{"compound": "Ir5Pt", "space_group": "Cmmm, no. 65", "method": "HSE12s", "calculated band gap [eV]": 0.00}
{"compound": "Pb4CdS4Se", "space_group": "R3m", "method": "DFT-HSE06", "calculated band gap [eV]": 1.00}
{"compound": "SrIrFeB2", "space_group": "I-4m2, no. 119", "method": "DFT-PBEsol", "calculated band gap [eV]": 0.00}
{"compound": "ordered Mg0.5Cd0.5Te", "space_group": "I-42d, no. 122", "method": "TPSS", "calculated band gap [eV]": 1.79}
{"compound": "ordered Ba0.5Sr0.5O2", "space_group": "Pmmn, no. 59", "system": "2 + 2 superlattice", "method": "DFT-r2SCAN", "calculated band gap [eV]": 2.48}
{"compound": "RuAl2", "space_group": "Fddd", "system": "-0.75% uniaxial strain along [010]", "method": "DFT-HSE06", "calculated band gap [eV]": 0.59, "measured": "unstrained RuAl2 (Fddd): band gap 0.3 eV (polycrystal, 95% dense, Arrhenius fit of resistivity above 500 K)"}
{"compound": "BaCuZn3", "space_group": "I4mm, no. 107", "method": "DFT-HSE06", "calculated band gap [eV]": 0.00}
{"compound": "VTe2 (vanadium ditelluride)", "space_group": "P-3m1, no. 164", "system": "on the lattice of SnTe2", "method": "DFT-PBEsol", "calculated band gap [eV]": 0.00}
{"compound": "Li3BrICl", "space_group": "Cc, no. 9", "system": "+1.5% biaxial strain in the (100) plane", "method": "DFT-PBEsol", "calculated band gap [eV]": 4.32}
{"compound": "CaNiF6", "space_group": "R-3, no. 148", "method": "GW (G₀W₀@PBE)", "calculated band gap [eV]": 4.67}
{"compound": "SiSn", "space_group": "Cm", "method": "DFT (LDA)", "calculated band gap [eV]": 0.00}
{"compound": "Ca2Y4SO7", "space_group": "R3m, no. 160", "system": "on the lattice of Ca2In4SO7", "method": "DFT-HSE06", "calculated band gap [eV]": 4.65}